Calculated properties

At the PBE+U level, Ba$_{2}$FeCrF$_{9}$ in P2$_{1}$ shows a net magnetic moment of 0.54 μB per atom.
At the DFT-PBE level, GeSi$_{2}$O$_{6}$ in C222 (-1% biaxial strain in the (001) plane) shows a longest distance from O to its first shell of neighbours of 1.742 Å and a strain normal to the (001) plane of 1.225 %.
At the LAK level, PbZrO3 in Amm2 (+0.8% biaxial strain in the (001) plane) shows a hole mass (harmonic mean over directions) of 0.664 m_e, an energy relative to the unstrained cell of 1.442 meV/atom and a mean in-plane stress, positive in tension of 2.091 GPa.
At the DFT-PBEsol level, tetragonal germanium disulphide in I$\bar{4}$2d (-1.5% biaxial strain in the (110) plane) shows a volume of 23.0 Å³ per atom. Experiment gives unstrained GeS2 (I-42d) a volume of 22.88 Å³/atom (diffraction).
At the DFT-PBEsol level, NbV$_{2}$WSi$_{8}$ in Pmmm shows a density of states within about 0.4 eV of the Fermi level of 0.344 states/eV per atom.
At the DFT-PBE level, Al2SnO5 in P-1 (+0.8% biaxial strain in the (001) plane) shows a lattice constant a of 5.877 Å, a lattice constant b of 7.627 Å, a lattice constant c of 8.436 Å, a density of 4.726 g/cm³, a mean distance to the nearest neighbour of 1.904 Å and a shortest distance from O to its first shell of neighbours of 1.866 Å.
At the DFT (LDA) level, ilmenite-type MgGeO3 in R-3 (-0.75% uniaxial strain along [11-20]) shows a mean transverse strain of 0.213 %.
According to DFT-PBE, a 2D slab of In4TeSeS2 (uniaxially strained in-plane by +2%, normal to a shortest lattice vector, remaining dimensions unchanged) has a hole mass (harmonic mean over directions) of 0.297 m_e, an energy relative to the unstrained cell of 1.608 meV/atom and a uniaxial stress, positive in tension of 0.950 N/m.
According to DFT-PBEsol, Ti5CN4 in R-3m (-1% biaxial strain in the (0001) plane) has a density of states within about 0.2 eV of the Fermi level of 0.371 states/eV per atom, an energy relative to the unstrained cell of 3.641 meV/atom and a mean in-plane stress, positive in tension of -6.135 GPa.
According to DFT-PBEsol, LaO in Fm-3m (remark: without LO-TO splitting) has a highest zone-center phonon frequency of 347 cm⁻¹.
According to DFT-PBEsol, Re$_{2}$Al in I4/mmm has a density of 15.69 g/cm³, a mean distance to the nearest neighbour of 2.626 Å, a lattice constant a of 2.966 Å, a lattice constant c of 9.610 Å and a mean distance from the Re site to its 14 nearest neighbours of 2.811 Å. When it is measured, a = 2.98, c = 9.58 Å (powder).
At the PBE+D3 level, B2 CaHg shows an elastic constant C44 of 28.84 GPa, a Poisson's ratio (Hill average) of 0.255, a longitudinal speed of sound in a polycrystal of 3.062 km/s, a transverse speed of sound in a polycrystal of 1.756 km/s and an elastic Debye temperature of 194.8 K.
According to MACE-MPA-0 (machine-learned potential), AuCrS2 in P-3m1, No. 164 (remark: without LO-TO splitting) has a highest zone-center phonon frequency of 260 cm⁻¹.
According to PBE+D3(BJ), Li$_{2}$GeTeO$_{6}$ in R3 (-0.5% biaxial strain in the (11-20) plane) has a mean electron effective mass of 0.53 electron masses.
According to LAK, Y$_{4}$GaN$_{5}$ in R$\bar{3}$m (on the lattice of Sc4GaN5) has a calculated smallest direct gap of 1.107 eV.
At the DFT-PBEsol level, SnGe$_{2}$SiO$_{8}$ in C2/m (+1% biaxial strain in the (001) plane, other dimensions held) shows a mean electron effective mass of 0.24 electron masses.